Computed values

According to r²SCAN, Ag [Fm-3m] has a V/N of 17.3 Å3/atom. When Ag (Fm-3m) is measured, the volume is 16.87 Å³/atom (diffraction).
At the PBE level, GaInSb₂ [P3m1, No. 156] ((0001) in-plane biaxial strain of -2%) shows a V/N of 32.2 Å3/atom.